r2SCAN meta-GGA predicts that WRh$_{3}$Al$_{4}$ (Pmmm) has a mean density of states in a window of roughly ±0.2 eV centred on E$_{F}$ of 0.321 states/eV per atom.
DFT-LDA predicts that Rb$_{3}$AsSe$_{4}$ (I$\bar{4}$3m) has a V/N of 32 A^3/atom.
PET-OMat-S (machine-learned potential) predicts that calcium carbonate (R32) has a V/N of 13 A^3/atom. In the lab, CaCO3 (R-3c) shows a volume of 12.14 Å³/atom (diffraction).
B1WC gives ordered InAs$_{0.75}$Sb$_{0.25}$ (P3m1) a computed bandgap of 0.0 eV.